Simulation summary

compound	space group	system	theory	result	lab value
Na$_3$ScP$_2$O$_8$	C2/m	-	r2SCAN	volume 11.8 Å³/atom	-
CrMnAl	I4mm	-	r2SCAN	theoretical band gap 0.00 eV	-
r-BN	-	at 4.5 gigapascals	r²SCAN+rVV10	change in volume -7.730 %	-
Bi$_3$SbS$_4$Br$_4$	P1	(100)-plane biaxial strain: +2.4%, cell clamped out of plane	TASK	theoretical band gap 2.47 eV	-
ordered In$_{0.5}$Ga$_{0.5}$S	R3m	under biaxial strain of -1% in the (0001) plane	rev-vdW-DF2	volume 23.9 Å³/atom	-
ordered CuGa$_{0.5}$Al$_{0.5}$O$_2$	Pmma	-	SG4	theoretical band gap 1.39 eV	CuGa0.5Al0.5O2 (alloy, R-3m): band gap = 2.84 eV (optical absorption)
SnCl$_3$	C2/m	-	r²SCAN+D3(BJ)	shortest distance from Cl to its first shell of neighbours 2.311 Å; longest distance from Cl to its first shell of neighbours 2.319 Å	-
LaMn$_2$Si$_2$	I4/mmm	-	optB86b-vdW	density of states within about 0.2 eV of the Fermi level 0.626 states/eV per atom; spin polarisation near the Fermi level -8.30 %; largest spin moment on one atom 1.808 μB	ordered moment = 2.74 μB (for Mn, 4.2 K, neutron powder diffraction)